Formula, Space group, Theory, Remark, Magnetic moment [μB per atom], measured
CaCuSb, "P-62m, #189", DFT (r2SCAN), -, 0.00, -
Sr2AlSi2, "I4/mmm, #139", DFT (PBEsol), -, 0.00, -
Sc3Pd2Bi3, "P3m1, #156", r²SCAN+rVV10, -, 0.00, -
CsGaO2, "I-42d, #122", r²SCAN+rVV10, -, 0.00, -
NaTaMoO6, "Cm, #8", r²SCAN+rVV10, -, 0.00, -
SrHg2O2, "C2/m, #12", r²SCAN+rVV10, -, 0.00, -
rhombohedral aluminum carbide, -, r²SCAN+rVV10, -, 0.00, -
Li4MoPdSi2, "R3m, #160", DFT (r2SCAN), -, 0.00, -
TlAsS2, R-3, r²SCAN+rVV10, -, 0.00, -
ordered Ga1.5Al0.5O3, "R3, #146", hybrid DFT (HSE06), -, 0.00, -
LaAgH3, Pm-3m, BEEF-vdW, -, 0.13, -
CrCuB, "Cmcm, #63", DFT (r2SCAN), -, 0.55, -
Fe3ZnN, "R-3m, #166", DFT (r2SCAN), the magnetic order is undecided, 0.00, "Fe3ZnN (Pm-3m): saturation moment per atom 0.9576 μB (5 K, magnetometry)"
rubidium dichromate, "C2/c, #15", r²SCAN+rVV10, -, 0.00, -
beta′-NbRu, -, DFT (r2SCAN), the magnetic order is undecided, 0.20, -
Li3PtSi, "P63/mmc, #194", DFT (r2SCAN), -, 0.00, -
IrPtCuBe, "P4/nmm, #129", DFT (PBEsol), -, 0.00, -
RhBe, "Pm-3m, #221", DFT (r2SCAN), -, 0.00, -
Cu4SnP10, R3m, DFT (r2SCAN), -, 0.00, -
tin disulfide, "P-3c1, #165", r²SCAN+rVV10, -, 0.00, -
CuAu-type NaBi, -, DFT (r2SCAN), -, 0.00, -
CsBiS2, R-3m, r²SCAN+rVV10, -, 0.00, -
nitryl chloride, "P21, #4", optB86b-vdW, -, 0.00, -
Li9Pb7, "P4/mmm, #123", DFT (r2SCAN), -, 0.00, -